Computed values

We ran r²SCAN+U on Nd14O20Se in P-3 and found that its volume is 16.2 Å³/atom.
When Zn₄₄Ni₃₅Ca in #2 is calculated with DFT-r2SCAN, the volume is 12.0 Å³/atom.
We ran DFT-r2SCAN on SmTaO4 in C2/c and found that its volume is 12.9 Å³/atom.
When Al₆Ti₃Ge in #65 is calculated with DFT-PBEsol, the B0 is 111 GPa.
We ran an estimate of Ce³⁺'s light (PBEsol ΔSCF and a learned potential's force constants) on Cs3LaH6 in Fm-3m and found that its estimated Stokes shift of the Ce³⁺ emission is 0.29 eV and its predicted full width at half maximum of each of the two Ce³⁺ emission sub-bands at 300 K is 332 meV.
We ran DFT-r2SCAN on the (001) face of BiPd₅RhMg₅ in #47 (remark: on (001), next to Pd) and found that its r²SCAN barrier height Eb for dissociative chemisorption of gaseous H₂S is 0.07 eV, its dissociation barrier of adsorbed H₂S (r2SCAN) is 0.29 eV and its r²SCAN transition state energy for dissociative chemisorption of H₂S is 0.07 eV.
When BeTi₃Ge₄Sb₂ in #129 is calculated with DFT-r2SCAN, the B0 is 111 GPa.
We ran r²SCAN+rVV10 on HfY₂CaSe₆ in #43 and found that its volume is 27.3 Å³/atom.